TiMo(010) surface in Cmmm, slab thickness = 9.2 Å by PBEsol => surface energy γ 2.4 J/m^2
Ge3Si2C(100) surface in Imm2, slab thickness = 7.2 Å by PBE (remark: doubtful: it includes the strain energy of another functional's geometry) => surface energy γ 0.8 J/m^2
hexagonal close-packed Re(11-20) surface, slab thickness = 9.6 Å by EAM (force field) => surface energy γ 2.9 J/m^2
Sm(0001) surface in P63/mmc, slab thickness = 6.1 Å by PBE => surface energy γ 0.6 J/m^2
FeCoPt in Imm2, (100) surface, 5.3 Å film by MACE-MPA-0 (machine-learned potential) => surface energy γ 2.0 J/m^2
CdS in P63/mmc, (11-20) surface, 7.6 Å film by PET-OMAD-S (machine-learned potential) => surface energy γ 0.3 J/m^2
Ag3Sn in Pmmn, (100) surface, 9.5 Å film by PBE (remark: doubtful: it includes the strain energy of another functional's geometry) => surface energy γ 0.4 J/m^2
CuPt-ordered Ga2PAs in R3m, (11-20) surface, 8.0 Å film by MACE-MPA-0 (machine-learned potential) => surface energy γ 0.6 J/m^2
wurtzite GaP in P63mc, (11-20) surface, 3.8 Å film by PET-OMAD-S (machine-learned potential) => surface energy γ 0.7 J/m^2; vs experiment: GaP (zinc-blende, F-43m): surface energy = 1.9 J/m² ((110) face)
Pt(001) surface in Fm-3m, slab thickness = 21.8 Å by PBEsol (remark: doubtful: it includes the strain energy of another functional's geometry) => surface energy γ 2.3 J/m^2; vs experiment: Pt (Fm-3m): mean surface energy = 2.49 J/m² (by extrapolating the liquid's surface tension to 0 K)
BGaAlP3(010) surface in Imm2, slab thickness = 5.4 Å by PBEsol => surface energy γ 1.1 J/m^2
Zr2CN(11-20) surface in R-3m, slab thickness = 9.9 Å by PET-OMat-S (machine-learned potential) => surface energy γ 2.8 J/m^2
Si3C2Ge in Imm2, (100) surface, 6.4 Å film by PBEsol => surface energy γ 1.6 J/m^2
RuO2(001) surface in P42/mnm, slab thickness = 4.6 Å by MACE-MPA-0 (machine-learned potential) => surface energy γ 1.7 J/m^2
Al2Cu(10-10) surface in P-3m1, slab thickness = 14.7 Å by PBEsol => surface energy γ 1.2 J/m^2
CuInO2(11-20) surface in P3m1, slab thickness = 6.9 Å by MACE-MPA-0 (machine-learned potential) => surface energy γ 0.5 J/m^2
TaNbRu2 in P4/mmm, (110) surface, 6.4 Å film by PBE (remark: doubtful: it includes the strain energy of another functional's geometry) => surface energy γ 2.5 J/m^2
FeNiB2(010) surface in Pmc21, slab thickness = 7.8 Å by PET-OMat-S (machine-learned potential) => surface energy γ 2.3 J/m^2
In2AlNAs2(100) surface in Imm2, slab thickness = 7.7 Å by PBE => surface energy γ 0.3 J/m^2
Ti2CoCuSb2 in R3m, (11-20) surface, 8.4 Å film by PBEsol => surface energy γ 1.2 J/m^2
2H-CuGaO2(10-10) surface, slab thickness = 10.2 Å by PET-MAD-S 1.6 (machine-learned potential) => surface energy γ 0.9 J/m^2
CoNiGeSi(010) surface in P21/m, slab thickness = 9.7 Å by RPBE (remark: doubtful: it includes the strain energy of another functional's geometry) => surface energy γ 1.7 J/m^2
AgAl3(11-20) surface in P-6m2, slab thickness = 7.2 Å by EAM (force field) => surface energy γ 1.1 J/m^2
B20 CoGe(001) surface in P213, slab thickness = 13.9 Å by PET-OMAD-S (machine-learned potential) => surface energy γ 1.5 J/m^2
rock-salt TiN in Fm-3m, (110) surface, 4.5 Å film by PBEsol => surface energy γ 3.2 J/m^2
ScTaO4(100) surface in Cmmm, slab thickness = 13.4 Å by MACE-MPA-0 (machine-learned potential) => surface energy γ 1.5 J/m^2
AgPdAl2 in Fm-3m, (110) surface, 6.6 Å film by PBE => surface energy γ 0.9 J/m^2
NaCl-type SnSe(001) surface, slab thickness = 11.9 Å by SevenNet-l3i5 (machine-learned potential) => surface energy γ 0.1 J/m^2
anti-CdI2-type Ti2O(10-11) surface, slab thickness = 11.4 Å by AM05+U (remark: doubtful: it includes the strain energy of another functional's geometry) => surface energy γ 1.7 J/m^2
TiPtNiAl3(010) surface in Amm2, slab thickness = 3.9 Å by r2SCAN (remark: doubtful: it includes the strain energy of another functional's geometry) => surface energy γ 1.8 J/m^2
LaNi2Ge2(100) surface in I4/mmm, slab thickness = 6.2 Å by AM05 => surface energy γ 1.6 J/m^2
Co in Fm-3m, (110) surface, 5.0 Å film by r²SCAN+rVV10 (remark: doubtful: it includes the strain energy of another functional's geometry) => surface energy γ 3.0 J/m^2; vs experiment: Co (Fm-3m): mean surface energy = 2.282 J/m² (high temperature, near melting point)